Computed values

hexagonal Zr3Cu4Ga2 [P-62m] was studied in SevenNet-0 (machine-learned potential), where its isotropic shear modulus μ (Hill approximation) equals 34.75 GPa, its Young's modulus (Voigt–Reuss–Hill average) equals 95.70 GPa, its second-order elastic constant C11 equals 161.3 GPa, its second-order elastic constant C12 equals 109.3 GPa, its second-order elastic constant C13 equals 115.8 GPa and its second-order elastic constant C33 equals 163.7 GPa.
Y4BiAsO4 [C2/m] was studied in MACE-MPA-0 (machine-learned potential), where its isotropic shear modulus μ (Hill approximation) equals 28.15 GPa, its Young's modulus (Voigt–Reuss–Hill average) equals 76.02 GPa, its ν (Hill average) equals 0.350, its polycrystalline longitudinal elastic wave velocity v_l equals 4.522 km/s, its v_t (polycrystal) equals 2.170 km/s and its Debye temperature Θ_D from the average sound velocity equals 269.7 K.
Within MACE-MPA-0 (machine-learned potential), tetragonal CsGeI2Br [P4/mmm] is found to have an isotropic shear modulus μ (Hill approximation) of 11.49 GPa, a Young's modulus (Voigt–Reuss–Hill average) of 28.97 GPa, a second-order elastic constant C11 of 43.79 GPa, a second-order elastic constant C12 of 7.66 GPa, a second-order elastic constant C13 of 9.95 GPa and a second-order elastic constant C33 of 38.95 GPa.
Within PET-MAD-S 1.6 (machine-learned potential), hexagonal ordered Ta0.5Nb0.5C [P-6] is found to have an isotropic shear modulus μ (Hill approximation) of 143.2 GPa, a Young's modulus (Voigt–Reuss–Hill average) of 363.9 GPa, a second-order elastic constant C11 of 419.9 GPa, a second-order elastic constant C12 of 203.0 GPa, a second-order elastic constant C13 of 131.8 GPa and a second-order elastic constant C33 of 615.6 GPa.
rhombohedral InScB2S6 [R-3] was studied in PET-OMat-S+D3(BJ) (machine-learned potential), where its isotropic shear modulus μ (Hill approximation) equals 32.50 GPa, its Young's modulus (Voigt–Reuss–Hill average) equals 85.27 GPa, its second-order elastic constant C11 equals 141.8 GPa, its second-order elastic constant C12 equals 61.00 GPa, its second-order elastic constant C13 equals 53.27 GPa and its second-order elastic constant C33 equals 86.08 GPa.
Within GFN1-xTB (tight binding), PbGeSi14 [P-42m] is found to have an isotropic shear modulus μ (Hill approximation) of 37.25 GPa, a Young's modulus (Voigt–Reuss–Hill average) of 96.18 GPa, a second-order elastic constant C11 of 113.4 GPa, a second-order elastic constant C12 of 58.77 GPa, a second-order elastic constant C13 of 57.59 GPa and a second-order elastic constant C33 of 116.0 GPa.
Within MACE-MPA-0 (machine-learned potential), hexagonal Sn3Hf3P5N3 [P-6] is found to have an isotropic shear modulus μ (Hill approximation) of 20.05 GPa, a Young's modulus (Voigt–Reuss–Hill average) of 54.61 GPa, a second-order elastic constant C11 of 85.78 GPa, a second-order elastic constant C12 of 51.95 GPa, a second-order elastic constant C13 of 48.76 GPa and a second-order elastic constant C33 of 129.2 GPa.
Within r2SCAN, cubic AgSbO3 [Fd-3m] is found to have an isotropic shear modulus μ (Hill approximation) of 74.49 GPa, a Young's modulus (Voigt–Reuss–Hill average) of 191.5 GPa, a second-order elastic constant C11 of 233.2 GPa, a second-order elastic constant C12 of 106.7 GPa and a second-order elastic constant C44 of 83.10 GPa.
cubic ordered Ga0.25Sc0.75N [P-43m] was studied in SevenNet-l3i5 (machine-learned potential), where its isotropic shear modulus μ (Hill approximation) equals 48.18 GPa, its Young's modulus (Voigt–Reuss–Hill average) equals 130.4 GPa, its second-order elastic constant C11 equals 188.2 GPa, its second-order elastic constant C12 equals 128.6 GPa, its second-order elastic constant C44 equals 66.46 GPa and its ν (Hill average) equals 0.354.
CdHg3Zn2S6 [P3m1] was studied in PBE, where its isotropic shear modulus μ (Hill approximation) equals 18.84 GPa, its Young's modulus (Voigt–Reuss–Hill average) equals 50.75 GPa, its second-order elastic constant C11 equals 77.32 GPa, its second-order elastic constant C12 equals 43.95 GPa and its second-order elastic constant C13 equals 38.76 GPa.
Within rigid-ion Morse (force field), cubic Ca3ZnO4 [Pm-3m] is found to have an isotropic shear modulus μ (Hill approximation) of 70.61 GPa, a Young's modulus (Voigt–Reuss–Hill average) of 178.3 GPa, an energy per atom referenced to the Imm2 structure of -107.3 meV atom⁻¹, a ν (Hill average) of 0.262, a polycrystalline longitudinal elastic wave velocity v_l of 7.361 km/s and a v_t (polycrystal) of 4.178 km/s.
hexagonal Ag9InSn2 [P-6m2] was studied in PET-OMat-S (machine-learned potential), where its isotropic shear modulus μ (Hill approximation) equals 12.11 GPa, its Young's modulus (Voigt–Reuss–Hill average) equals 34.39 GPa, its second-order elastic constant C11 equals 88.56 GPa, its second-order elastic constant C12 equals 74.72 GPa, its second-order elastic constant C13 equals 46.41 GPa and its second-order elastic constant C33 equals 127.3 GPa.
ScAlSiO [R-3m] was studied in SevenNet-l3i5 (machine-learned potential), where its isotropic shear modulus μ (Hill approximation) equals 28.62 GPa, its Young's modulus (Voigt–Reuss–Hill average) equals 77.12 GPa, its second-order elastic constant C11 equals 137.0 GPa, its second-order elastic constant C12 equals 90.43 GPa, its second-order elastic constant C13 equals 69.60 GPa and its second-order elastic constant C33 equals 80.15 GPa.
zincblende MgSe was studied in PBEsol, where its isotropic shear modulus μ (Hill approximation) equals 14.99 GPa, its Young's modulus (Voigt–Reuss–Hill average) equals 40.71 GPa, its second-order elastic constant C11 equals 58.90 GPa, its second-order elastic constant C12 equals 42.29 GPa and its second-order elastic constant C44 equals 22.25 GPa.
Within MACE-MPA-0 (machine-learned potential), orthorhombic Fe2NiB3 [Cmcm] is found to have an isotropic shear modulus μ (Hill approximation) of 135.3 GPa and a Young's modulus (Voigt–Reuss–Hill average) of 340.4 GPa.
Cu [Fm-3m] was studied in GFN1-xTB (tight binding), where its isotropic shear modulus μ (Hill approximation) equals 18.56 GPa, its Young's modulus (Voigt–Reuss–Hill average) equals 51.27 GPa, its second-order elastic constant C11 equals 87.59 GPa, its second-order elastic constant C12 equals 64.35 GPa, its second-order elastic constant C44 equals 25.39 GPa and its ν (Hill average) equals 0.382. When it is measured, the shear modulus is 48 GPa (polycrystal, 293 K), the Young's modulus is 120 GPa (293 K, soft), the C11 is 169 GPa, the C12 is 123 GPa (fcc, single crystal, 298 K), the C44 is 75.4 GPa (fcc) and the Poisson's ratio is 0.34 (isotropic).
Al was studied in EAM (force field), where its isotropic shear modulus μ (Hill approximation) equals 29.43 GPa, its Young's modulus (Voigt–Reuss–Hill average) equals 78.43 GPa, its second-order elastic constant C11 equals 112.7 GPa, its second-order elastic constant C12 equals 60.75 GPa, its second-order elastic constant C44 equals 32.00 GPa and its ν (Hill average) equals 0.333. Experimentally, it has a shear modulus of 25 GPa, a Young's modulus of 70 GPa (bulk), a C11 of 108.2 GPa (fcc), a C12 of 62 GPa (fcc, single crystal, 298 K), a C44 of 28.5 GPa (fcc) and a Poisson's ratio of 0.35 (polycrystal, 295 K).
Within MACE-MPA-0 (machine-learned potential), orthorhombic ordered Ca0.5Sr0.5NbO3 [Pmm2] is found to have an isotropic shear modulus μ (Hill approximation) of 60.22 GPa, a Young's modulus (Voigt–Reuss–Hill average) of 160.4 GPa, a ν (Hill average) of 0.332, a polycrystalline longitudinal elastic wave velocity v_l of 6.881 km/s, a v_t (polycrystal) of 3.453 km/s and a Debye temperature Θ_D from the average sound velocity of 484.7 K.
2H-GaSb was studied in PET-OMat-S (machine-learned potential), where its isotropic shear modulus μ (Hill approximation) equals 27.45 GPa, its Young's modulus (Voigt–Reuss–Hill average) equals 68.04 GPa, its second-order elastic constant C11 equals 82.82 GPa, its second-order elastic constant C12 equals 28.50 GPa, its second-order elastic constant C13 equals 19.09 GPa and its second-order elastic constant C33 equals 92.91 GPa. As measured, GaSb (F-43m) has a shear modulus of 34.2 GPa (isotropic average of measured elastic constants). As measured, GaSb (zincblende, F-43m) has a Young's modulus of 88 GPa (isotropic polycrystal average).
trigonal HfV5CN5 [P3m1] was studied in MACE-MPA-0 (machine-learned potential), where its isotropic shear modulus μ (Hill approximation) equals 114.5 GPa, its Young's modulus (Voigt–Reuss–Hill average) equals 301.6 GPa, its second-order elastic constant C11 equals 405.1 GPa, its second-order elastic constant C12 equals 155.0 GPa, its second-order elastic constant C13 equals 222.5 GPa and its second-order elastic constant C33 equals 497.9 GPa.
Bi2ZrWO8 [C2] was studied in MACE-MPA-0 (machine-learned potential), where its isotropic shear modulus μ (Hill approximation) equals 43.83 GPa, its Young's modulus (Voigt–Reuss–Hill average) equals 113.4 GPa, its ν (Hill average) equals 0.294, its polycrystalline longitudinal elastic wave velocity v_l equals 4.294 km/s, its v_t (polycrystal) equals 2.321 km/s and its Debye temperature Θ_D from the average sound velocity equals 320.3 K.
Within MACE-MPA-0 (machine-learned potential), monoclinic MgCuZn2O4 [Pm] is found to have an isotropic shear modulus μ (Hill approximation) of 32.28 GPa, a Young's modulus (Voigt–Reuss–Hill average) of 89.01 GPa, a ν (Hill average) of 0.379, a polycrystalline longitudinal elastic wave velocity v_l of 5.878 km/s, a v_t (polycrystal) of 2.596 km/s and a Debye temperature Θ_D from the average sound velocity of 378.4 K.
cubic TiB (on the lattice of TiC) was studied in MACE-MPA-0 (machine-learned potential), where its isotropic shear modulus μ (Hill approximation) equals 132.9 GPa, its Young's modulus (Voigt–Reuss–Hill average) equals 353.6 GPa, its second-order elastic constant C11 equals 696.1 GPa, its second-order elastic constant C12 equals 171.5 GPa, its second-order elastic constant C44 equals 81.24 GPa and its ν (Hill average) equals 0.330. As measured, unstrained TiB (Pnma) has a Young's modulus of 467 GPa.
Ga2AlAs3 [P3m1] was studied in r2SCAN, where its isotropic shear modulus μ (Hill approximation) equals 47.54 GPa, its Young's modulus (Voigt–Reuss–Hill average) equals 117.6 GPa, its ν (Hill average) equals 0.236, its empirically predicted hardness H_V equals 7.179 GPa and its polycrystalline longitudinal elastic wave velocity v_l equals 5.387 km/s.
Within SevenNet-0 (machine-learned potential), In4AlSb5 [I-4] is found to have an isotropic shear modulus μ (Hill approximation) of 12.64 GPa, a Young's modulus (Voigt–Reuss–Hill average) of 34.25 GPa, a second-order elastic constant C11 of 54.42 GPa, a second-order elastic constant C12 of 31.03 GPa, a second-order elastic constant C13 of 32.93 GPa and a second-order elastic constant C33 of 52.85 GPa.
Within PBE, orthorhombic ordered Ga0.75Al0.25P0.5Sb0.5 [Amm2] is found to have an isotropic shear modulus μ (Hill approximation) of 36.58 GPa, a Young's modulus (Voigt–Reuss–Hill average) of 90.74 GPa, a ν (Hill average) of 0.240, an empirically predicted hardness H_V of 5.524 GPa, a polycrystalline longitudinal elastic wave velocity v_l of 4.896 km/s and a v_t (polycrystal) of 2.863 km/s.
SrCoNO2 [P4/mmm] was studied in PET-OMat-S (machine-learned potential), where its isotropic shear modulus μ (Hill approximation) equals 45.57 GPa, its Young's modulus (Voigt–Reuss–Hill average) equals 120.2 GPa, its second-order elastic constant C11 equals 158.7 GPa, its second-order elastic constant C12 equals 86.15 GPa, its second-order elastic constant C13 equals 80.92 GPa and its second-order elastic constant C33 equals 182.2 GPa.
trigonal ordered In0.5Ga0.25Al0.25P [P3m1] was studied in GFN1-xTB (tight binding), where its isotropic shear modulus μ (Hill approximation) equals 29.90 GPa, its Young's modulus (Voigt–Reuss–Hill average) equals 78.55 GPa, its second-order elastic constant C11 equals 110.0 GPa, its second-order elastic constant C12 equals 49.82 GPa, its second-order elastic constant C13 equals 42.73 GPa and its second-order elastic constant C33 equals 143.4 GPa.
tetragonal NbP [I41md] was studied in PET-OMAD-S (machine-learned potential), where its isotropic shear modulus μ (Hill approximation) equals 93.23 GPa, its Young's modulus (Voigt–Reuss–Hill average) equals 237.9 GPa, its second-order elastic constant C11 equals 290.2 GPa, its second-order elastic constant C12 equals 153.2 GPa, its second-order elastic constant C13 equals 121.1 GPa and its second-order elastic constant C33 equals 237.1 GPa. In experiments on NbP (I41md), the C11 is 350 GPa (tetragonal non-centrosymmetric, single crystal, 77 K, ultrasound pulse-echo) and the C33 is 280 GPa (tetragonal, 1.8 K, ultrasound pulse-echo with density).
trigonal Zr2NbCN2 [P-3m1] was studied in PET-OMat-S (machine-learned potential), where its isotropic shear modulus μ (Hill approximation) equals 149.2 GPa, its Young's modulus (Voigt–Reuss–Hill average) equals 372.6 GPa, its second-order elastic constant C11 equals 438.9 GPa, its second-order elastic constant C12 equals 143.4 GPa, its second-order elastic constant C13 equals 165.1 GPa and its second-order elastic constant C33 equals 400.7 GPa.
Within PET-MAD-S 1.6+D3(BJ) (machine-learned potential), BiSbSeTe2 [R3m] is found to have an isotropic shear modulus μ (Hill approximation) of 18.91 GPa, a Young's modulus (Voigt–Reuss–Hill average) of 47.29 GPa, a second-order elastic constant C11 of 68.12 GPa, a second-order elastic constant C12 of 20.11 GPa, a second-order elastic constant C13 of 19.20 GPa and a second-order elastic constant C33 of 39.90 GPa.
Within MACE-MPA-0 (machine-learned potential), Cd2Zn2S3Te [P3m1] is found to have an isotropic shear modulus μ (Hill approximation) of 15.80 GPa, a Young's modulus (Voigt–Reuss–Hill average) of 42.57 GPa, a second-order elastic constant C11 of 64.80 GPa, a second-order elastic constant C12 of 33.81 GPa, a second-order elastic constant C13 of 33.01 GPa and a second-order elastic constant C33 of 94.18 GPa.